orthorhombic BaSrHfPbO6 in Pmm2, No. 25 by DFT-PBEsol → theoretical band gap 1.76 eV
cubic InSb in F-43m, No. 216, in the GaSb lattice by LDA+SOC → theoretical band gap 0.34 eV; vs experiment: unstrained InSb (sphalerite, F-43m): band gap 0.17 eV (300 K, direct)
trigonal MgZnO2 in P3m1, No. 156, +3% [0001] uniaxial strain by GW (G₀W₀@PBEsol) → theoretical smallest direct gap 3.489 eV; vs experiment: MgZnO2 (alloy, P63mc): band gap 4.5 eV (film)
wurtzite AlP, +3% [1-100] uniaxial strain by DFT-PBE → theoretical band gap 1.69 eV; vs experiment: unstrained AlP (phase not stated): band gap 2.45 eV (approximate)